Computed values

| Formula | Space group | Case | experiment | Theory | Remark | Result |
|---|---|---|---|---|---|---|
| NbTaMo₄ | Cmm2 | - | - | WC | - | density of states N(E) averaged over approximately E_F ± 0.2 eV 0.555 states/eV per atom |
| CaO | - | at 12 gigapascals | CaO (Fm-3m) at ambient pressure: volume 13.92 Å³/atom (300 K, diffraction) | CAM-B3LYP | - | atomic volume 12.8 Å³ per atom |
| Cd₄SbAsBr₂ | I4̄ | - | - | PET-OMat-S (machine-learned potential) | - | atomic volume 34.9 Å³ per atom |
| Ti₃VAl₂C₂ | P3m1 | - | - | DFT (PBEsol) | - | E_f -0.72 eV per atom |
| HfPdAgSi2 | I-4m2 | - | - | DFT (r2SCAN) | - | E_f -0.39 eV per atom |
| YCuOSe | P4/nmm | at 7.5 GPa | YCuOSe (tetragonal layered LaCuOS-type, P4/nmm) at ambient pressure: a = 3.879, c = 8.731 Å (powder XRD) | DFT (r2SCAN) | - | a 3.806 Å; c-axis lattice parameter 8.411 Å; density 6.745 g/cm^3; average nearest-neighbor distance ⟨d_NN⟩ 2.332 Å; shortest O–neighbor distance in the first coordination shell 2.208 Å; maximum distance from O to its first-shell neighbors 2.208 Å |
| Ru3Al5 | P2/m | - | - | DFT (PBEsol) | - | bulk resistivity at room temperature 33.1 micro-ohm cm |
| HfPt₂S₂Se₄ | C2/m | - | - | r2SCAN+SOC | - | reciprocal of the direction-averaged inverse hole effective mass 0.639 mₑ |
| Ca4AsSbO | I4mm | - | - | r2SCAN+D3(BJ) | - | E_f -1.95 eV per atom |
| PtVTe₃S | P3m1 | - | - | rVV10 | without LO-TO splitting | ω_max(Γ) 216 cm^-1 |
| shirokshinite (KNaMg₂Si₄O₁₀F₂) | - | - | - | B3LYP | - | computed VBM–CBM gap 7.35 eV |
| CdN₆ | C2 | ε_[100] = -2.4%, uniaxial | - | DFT (PBEsol) | - | lowest q = 0 optical phonon frequency ν_opt (minus sign if imaginary) 49.60 cm^-1; ε_∞ (isotropic average) 3.490; polarization-averaged long-wavelength refractive index 1.868 |